Benchmark for C4H12F6N2Si (C2/c)

Volume
- measured: 8.86 Å³/atom (293 K, diffraction)
- calculated, r2SCAN+rVV10: 8.3 Å³/atom